{"formula": "TaV5W6", "sg": "Immm", "xc": "SevenNet-l3i5 (machine-learned potential)", "mean atomic volume [Å^3/atom]": 15.1}
{"formula": "AlCuIrNi", "case": "(110)-oriented film, roughly 8 Å in thickness, outermost Al sites occupied by Pt", "xc": "DFT (r2SCAN)", "work function φ [eV]": 5.22}
{"formula": "Au4Bi2Ge", "sg": "P21/m", "xc": "hybrid DFT (HSE06)", "mean density of states in a window of roughly ±0.4 eV centred on EF [states/eV per atom]": 0.338}
{"formula": "AgCl5FTe", "sg": "I4mm", "xc": "PET-MAD-S 1.6 (machine-learned potential)", "maximum zone-centre phonon frequency ω_max of the modelled cell [1/cm]": 406.0}
{"formula": "MnP-type NiSi", "case": "neutral Si vacancy (VSi), 32-atom simulation cell, Si-rich chemical potentials", "xc": "PET-OMAD-S (machine-learned potential)", "E_form [eV]": 2.15}
{"formula": "AgSnSb", "sg": "P3m1", "xc": "hybrid DFT (HSE06)", "mean density of states in a window of roughly ±0.4 eV centred on EF [states/eV per atom]": 0.365}
{"formula": "ZnGa2S4", "sg": "P-42m", "case": "Au substituting for Zn, 1 in 4", "xc": "WC", "remark": "doubtful: the moment doesn't fit the electron count, so bands are partly filled on this k-mesh", "total spin moment per cell [μ_B]": 0.555, "largest on-site spin moment [μ_B]": 0.113}
{"formula": "B5Fe12Si", "sg": "Immm", "case": "neutral Si-on-Fe antisite (SiFe) (14-fold site), 36-atom supercell, referenced to the pure elements", "xc": "DFT (r2SCAN)", "remark": "doubtful: the cells may differ in a second way, such as a distortion that only some of them made, so their differences needn't come from the stated change", "E_form [eV]": 1.05}
{"formula": "CaRuFeP2", "sg": "I-4m2", "case": "Se substituting for P, 1 in 10", "xc": "DFT (r2SCAN)", "mean density of states in a window of roughly ±0.4 eV centred on EF [states/eV per atom]": 0.407}
{"formula": "HLi2PSr", "sg": "Cmcm", "xc": "DD-RSH-CAM", "calculated electronic band gap [eV]": 2.38}
{"formula": "(0001) As8Pd3Rh surface", "sg": "R-3", "case": "film thickness 10.4 Å", "xc": "DFT (r2SCAN)", "remark": "doubtful: the cells may differ in a second way, such as a distortion that only some of them made, so their differences needn't come from the stated change", "geometric slab thickness excluding atomic radii [angstrom]": 8.761, "separation of the closest pair of atoms [angstrom]": 2.443}
{"formula": "Au2GaZr", "sg": "Fm-3m", "case": "substitutional Cd impurity at the Au site (CdAu), 1 in every 16 substituted", "xc": "hybrid DFT (HSE06)", "mean density of states in a window of roughly ±0.4 eV centred on EF [states/eV per atom]": 0.296}
{"formula": "Ca2SF2", "sg": "P-3m1", "case": "(10-11) surface, 9.0 Å film", "xc": "DFT (r2SCAN)", "VBM depth below vacuum [eV]": 2.37}
{"formula": "CuHf3", "sg": "P4/mmm", "case": "substitutional Mo impurity at the Hf site (MoHf) (13-fold site), 1 in every 24 substituted", "xc": "DFT (PBEsol)", "mean density of states in a window of roughly ±0.4 eV centred on EF [states/eV per atom]": 0.891}
{"formula": "Pd5Zn4Zr", "sg": "P4/mmm", "xc": "BEEF-vdW", "mean density of states in a window of roughly ±0.2 eV centred on EF [states/eV per atom]": 0.463}
{"formula": "MoSe8TaW2", "sg": "Cm", "case": "substitutional Te impurity at the Se site (TeSe) (site 8 of 8), 12.5% Te substitution", "xc": "HISS", "mean density of states in a window of roughly ±0.4 eV centred on EF [states/eV per atom]": 0.158}
{"formula": "Nb2Pt2S4Se3Te", "sg": "P1", "xc": "r2SCAN+D3(BJ)", "calculated electronic band gap [eV]": 0.00}
{"formula": "BaGe6", "sg": "P21/m", "case": "substitutional Sr impurity at the Ba site (SrBa), 1 in every 4 substituted", "xc": "DFT (PBEsol)", "energy of substitution [eV]": 0.35}
{"formula": "(10-10) MgPd4Sn2Y surface", "sg": "R-3m", "case": "film thickness 6.7 Å", "xc": "DFT (PBEsol)", "mean density of states in a window of roughly ±0.2 eV centred on EF [states/eV per atom]": 0.552}
{"formula": "AlCuMo3Nb3", "sg": "R3", "case": "substitutional Pt impurity at the Cu site (PtCu), 1 in every 4 substituted", "xc": "r2SCAN+SOC", "remark": "doubtful: it includes the strain energy of another functional's geometry", "energy of substitution [eV]": -1.99}
{"formula": "C8Nb3Si5", "sg": "P3m1", "case": "substitutional Sb impurity at the Si site (SbSi) (site 5 of 5), 6.67% Sb substitution", "xc": "DFT (r2SCAN)", "unit cell dimension a [angstrom]": 3.197, "length of lattice vector c [angstrom]": 21.80, "average distance from the impurity site to the 4 nearest atoms [angstrom]": 2.209, "per-atom volume change ΔV/V0 [%]": 1.901}
{"formula": "Cd3Te4Zn", "sg": "I-42m", "xc": "DFT (r2SCAN)", "calculated largest spacing between adjacent energy levels near the Fermi level [eV]": 1.266, "calculated HOMO-LUMO energy gap ΔEHL [eV]": 1.266}
{"formula": "monoclinic Pt3Si", "measured": "a = 7.724, b = 7.767, c = 5.39 Å (on the paper's own axes)", "xc": "DFT (r2SCAN)", "unit cell dimension a [angstrom]": 7.689, "length of lattice vector b [angstrom]": 7.857, "length of lattice vector c [angstrom]": 5.387}
{"formula": "S5Se5Sn4Ti", "case": "substitutional P impurity at the S site (PS) (site 1 of 5) in a sheet, 1 in every 10 substituted", "xc": "DFT (r2SCAN)", "unit cell dimension a [angstrom]": 3.668, "length of lattice vector b [angstrom]": 16.35, "height difference Δz between the highest and lowest atoms [angstrom]": 3.283, "average distance from the impurity site to the 3 nearest atoms [angstrom]": 2.566, "relative change in area per atom [%]": -0.550}
{"formula": "SrCaTi2O6", "sg": "I-42m", "case": "(100) surface, 5.4 Å film", "xc": "rigid-ion Morse (force field)", "surface energy [J m-2]": 1.34}
{"formula": "(010) orthorhombic AgGaS2 surface", "case": "film thickness 4.0 Å", "xc": "DFT (PBEsol)", "CBM depth below vacuum [eV]": 3.69}
{"formula": "(110) Pt5Zn4Zr surface", "sg": "P4/mmm", "case": "film thickness 8.2 Å", "xc": "vdW-DF3-opt2", "work function φ [eV]": 4.69}
{"formula": "GeIrV6", "sg": "Pm-3", "xc": "optB88-vdW", "mean density of states in a window of roughly ±0.4 eV centred on EF [states/eV per atom]": 1.070}
{"formula": "MnAl", "sg": "Pm-3m", "case": "Pt substituting for Mn, 25% Pt", "xc": "DFT (r2SCAN)", "remark": "doubtful: the k-mesh, or the interpolation on it, may be too coarse", "per-atom volume change ΔV/V0 [%]": 1.629}
{"formula": "BaMnNiP2", "sg": "I-4m2", "xc": "MACE-MPA-0 (machine-learned potential)", "G_Hill [GPa]": 41.44, "modulus of elasticity (Hill average) [GPa]": 103.3, "elastic stiffness constant C11 [GPa]": 142.2, "elastic stiffness constant C12 [GPa]": 22.97, "elastic stiffness constant C13 [GPa]": 48.79, "elastic stiffness constant C33 [GPa]": 89.65}
{"formula": "Au4Si", "case": "(110) film, about 8 Å thick, with Cd for the outermost Au", "xc": "MS-PBEl", "calculated electronic band gap [eV]": 0.00}
{"formula": "TaTcIrAl", "sg": "F-43m", "case": "(110) surface, 6.5 Å film", "xc": "r2SCAN+SOC", "remark": "doubtful: it includes the strain energy of another functional's geometry", "surface energy [J m-2]": 2.88}